Calculated properties

PBEsol gives PtP2 (Pa-3) (on the lattice of PtAs2) a shear modulus (Hill average) of 89.90 GPa, a Young's modulus (Hill average) of 199.0 GPa, an elastic constant C11 of 238.1 GPa, an elastic constant C12 of 7.51 GPa and an elastic constant C44 of 76.07 GPa.
MACE-MPA-0 (machine-learned potential) predicts that Sn3SiO8 (P2, #3) has a shear modulus (Hill average) of 94.38 GPa, a Young's modulus (Hill average) of 244.9 GPa, a Poisson's ratio (Hill average) of 0.297, a longitudinal speed of sound in a polycrystal of 7.162 km/s, a transverse speed of sound in a polycrystal of 3.847 km/s and an elastic Debye temperature of 573.0 K.
PET-OMAD-S (machine-learned potential) gives Zr2HfCN2 (C2/c, #15) a shear modulus (Hill average) of 151.1 GPa, a Young's modulus (Hill average) of 373.4 GPa, a highest zone-centre vibration of the computed cell of 624.4 cm⁻¹ and an energy relative to the Imm2 order of -1.050 meV/atom.
PET-OMAD-S (machine-learned potential) predicts that TiSiC2 (P3m1, #156) has a shear modulus (Hill average) of 79.96 GPa, a Young's modulus (Hill average) of 209.3 GPa, an elastic constant C11 of 325.1 GPa, an elastic constant C12 of 111.8 GPa, an elastic constant C13 of 104.9 GPa and an elastic constant C33 of 347.8 GPa.
GFN1-xTB (tight binding) gives wurtzite gallium arsenide a shear modulus (Hill average) of 29.97 GPa, a Young's modulus (Hill average) of 76.21 GPa, an energy relative to the zinc blende structure of 3.64 meV/atom, a Poisson's ratio (Hill average) of 0.271, a Vickers hardness (empirical estimate) of 4.526 GPa and a longitudinal speed of sound in a polycrystal of 4.375 km/s. Experimentally, GaAs (F-43m) has a shear modulus of 46.6 GPa, a Knoop hardness of 750 kgf/mm² (300 K) and a longitudinal speed of sound of 5.15 km/s (acoustic velocity for backward Brillouin scattering). Experimentally, GaAs (sphalerite, F-43m) has a Poisson's ratio of 0.29. Experimentally, GaAs (zincblende, F-43m) has a Young's modulus of 120 GPa.
PET-OMat-S (machine-learned potential) gives GaIn5P3As3 (P3m1) a shear modulus (Hill average) of 29.15 GPa, a Young's modulus (Hill average) of 73.98 GPa, an elastic constant C11 of 94.13 GPa, an elastic constant C12 of 38.13 GPa, an elastic constant C13 of 25.73 GPa and an elastic constant C33 of 112.7 GPa.
MACE-MPA-0+D3(BJ) (machine-learned potential) predicts that HfO2 (P42/nmc) has a shear modulus (Hill average) of 57.55 GPa, a Young's modulus (Hill average) of 156.5 GPa, an elastic constant C11 of 372.9 GPa, an elastic constant C12 of 250.1 GPa, an elastic constant C13 of 49.06 GPa and an elastic constant C33 of 301.6 GPa. In experiments on HfO2 (P21/c), the shear modulus is 109.2 GPa (powder, sonic resonance at room temperature). In experiments on HfO2 (phase not stated), the Young's modulus is 220 GPa.
PET-OMAD-S (machine-learned potential) gives Pb9Si (R3m, #160) a shear modulus (Hill average) of 9.61 GPa, a Young's modulus (Hill average) of 26.14 GPa, an elastic constant C11 of 44.74 GPa, an elastic constant C12 of 24.73 GPa, an elastic constant C13 of 22.18 GPa and an elastic constant C33 of 51.66 GPa.
PBE predicts that zinc-blende SiGe has a shear modulus (Hill average) of 55.32 GPa, a Young's modulus (Hill average) of 133.1 GPa and an energy relative to the R-3m structure of 8.40 meV/atom.
PET-OMAD-S (machine-learned potential) predicts that CuNb (P4/mmm, #123) has a shear modulus (Hill average) of 53.53 GPa, a Young's modulus (Hill average) of 144.9 GPa, an elastic constant C11 of 214.8 GPa, an elastic constant C12 of 161.8 GPa, an elastic constant C13 of 120.0 GPa and an elastic constant C33 of 247.6 GPa.
PET-MAD-S 1.6 (machine-learned potential) gives Sc3AlN4 (Pmmm) a shear modulus (Hill average) of 170.0 GPa, a Young's modulus (Hill average) of 401.1 GPa, a Poisson's ratio (Hill average) of 0.180, a longitudinal speed of sound in a polycrystal of 10.10 km/s, a transverse speed of sound in a polycrystal of 6.310 km/s and an elastic Debye temperature of 942.3 K.
SevenNet-0+D3(BJ) (machine-learned potential) gives Hf2ZnMgO6 (R3, #146) a shear modulus (Hill average) of 59.57 GPa, a Young's modulus (Hill average) of 158.8 GPa, an elastic constant C11 of 273.6 GPa, an elastic constant C12 of 142.1 GPa, an elastic constant C13 of 101.1 GPa and an elastic constant C33 of 212.1 GPa.
r²SCAN+D3(BJ)-ATM predicts that GeSiO4 (P-421m, #113) has a shear modulus (Hill average) of 184.9 GPa, a Young's modulus (Hill average) of 456.1 GPa, an elastic constant C11 of 392.5 GPa, an elastic constant C12 of 201.4 GPa and an elastic constant C13 of 190.8 GPa.
PET-OMat-S (machine-learned potential) predicts that CoFe6 (C2/m, #12) has a shear modulus (Hill average) of 84.05 GPa and a Young's modulus (Hill average) of 210.8 GPa.
MACE-MPA-0 (machine-learned potential) predicts that TiSiN2O (Cc, #9) has a shear modulus (Hill average) of 32.16 GPa, a Young's modulus (Hill average) of 84.71 GPa, a Poisson's ratio (Hill average) of 0.317, a longitudinal speed of sound in a polycrystal of 6.577 km/s, a transverse speed of sound in a polycrystal of 3.406 km/s and an elastic Debye temperature of 466.9 K.
MACE-MPA-0 (machine-learned potential) gives InZnScO4 (R3m, #160) a shear modulus (Hill average) of 50.08 GPa, a Young's modulus (Hill average) of 133.7 GPa, an elastic constant C11 of 218.7 GPa, an elastic constant C12 of 130.9 GPa, an elastic constant C13 of 79.54 GPa and an elastic constant C33 of 204.5 GPa.
SevenNet-l3i5 (machine-learned potential) predicts that AlWZrC (P-3m1, #164) (P3m1 configuration, 17% heteroatomic pairs) has a shear modulus (Hill average) of 53.74 GPa, a Young's modulus (Hill average) of 137.8 GPa, a highest zone-centre vibration of the computed cell of 542.4 cm⁻¹, an energy relative to the P-6m2 order of 41.02 meV/atom, a Poisson's ratio (Hill average) of 0.282 and a longitudinal speed of sound in a polycrystal of 4.579 km/s.
SevenNet-l3i5 (machine-learned potential) predicts that VW4N5 (I4/m, #87) has a shear modulus (Hill average) of 49.09 GPa, a Young's modulus (Hill average) of 139.4 GPa, an elastic constant C11 of 374.2 GPa, an elastic constant C12 of 202.8 GPa, an elastic constant C13 of 263.2 GPa and an elastic constant C33 of 466.0 GPa.
PBE+D3(BJ) gives γ-indium monoselenide a shear modulus (Hill average) of 14.96 GPa, a Young's modulus (Hill average) of 37.91 GPa, an elastic constant C11 of 63.98 GPa, an elastic constant C12 of 20.57 GPa and an elastic constant C13 of 13.49 GPa.
SevenNet-l3i5 (machine-learned potential) predicts that Pt6CoFe (P4mm, #99) has a shear modulus (Hill average) of 87.98 GPa, a Young's modulus (Hill average) of 235.7 GPa, a highest zone-centre vibration of the computed cell of 194.2 cm⁻¹, a Poisson's ratio (Hill average) of 0.339, a longitudinal speed of sound in a polycrystal of 4.445 km/s and a transverse speed of sound in a polycrystal of 2.192 km/s.
PET-OMAD-S (machine-learned potential) gives WLi4O4 (I4/m, #87) a shear modulus (Hill average) of 75.93 GPa, a Young's modulus (Hill average) of 180.4 GPa, an elastic constant C11 of 218.8 GPa, an elastic constant C12 of 152.9 GPa, an elastic constant C13 of -29.26 GPa and an elastic constant C33 of 260.3 GPa.
PET-OMat-S (machine-learned potential) gives CaTlF3 (Pm-3m, #221) a shear modulus (Hill average) of 23.70 GPa, a Young's modulus (Hill average) of 61.43 GPa, an elastic constant C11 of 101.0 GPa, an elastic constant C12 of 24.76 GPa, an elastic constant C44 of 17.08 GPa and a Poisson's ratio (Hill average) of 0.296.
Stillinger-Weber (force field) gives Hg5S3Te2 (R3m, #160) a shear modulus (Hill average) of 16.62 GPa, a Young's modulus (Hill average) of 45.16 GPa, an elastic constant C11 of 71.48 GPa, an elastic constant C12 of 42.10 GPa, an elastic constant C13 of 41.28 GPa and an elastic constant C33 of 87.16 GPa.
PET-MAD-S 1.6 (machine-learned potential) gives Bi2Mo3Zr3 (R32, #155) a shear modulus (Hill average) of 71.59 GPa, a Young's modulus (Hill average) of 184.8 GPa, an elastic constant C11 of 244.0 GPa, an elastic constant C12 of 98.37 GPa, an elastic constant C13 of 104.2 GPa and an elastic constant C33 of 225.3 GPa.